Simulation summary

We ran r2SCAN+rVV10 on Rb2LiVTe4 (space group Fddd) and found that its electrons per atom (filled shells, Te 5p) is 4.7 and its band centre from the valence band top (filled shells, Te 5p) is -1.78 eV. When orthorhombic TiVMo$_{14}$ intermetallic (space group Cmmm) is calculated with r2SCAN, the colour CIELAB (L*) is 82, the colour CIELAB (a*) is 0.00, the colour CIELAB (b*) is 2 and the colour CIELAB (C*) is 2. When CdCsBr3 (P63/mmc) is measured, the optical gap is 4.1 eV (experimental value quoted from earlier work). We ran r2SCAN on cubic perovskite CdCsBr$_3$ and found that its r2SCAN gap without the coupling is 1.47 eV. When monoclinic Mg$_5$GeBr$_{12}$ (space group C2/m) is calculated with r2SCAN+rVV10, the electrons per atom (filled shells, Ge 4s) is 2.0, the band centre from the valence band top (filled shells, Ge 4s) is -5.95 eV, the electrons per atom (filled shells, Ge 4p) is 1.7, the electrons per atom (filled shells, Br 4p) is 5.6 and the band centre from the valence band top (filled shells, Br 4p) is -2.43 eV.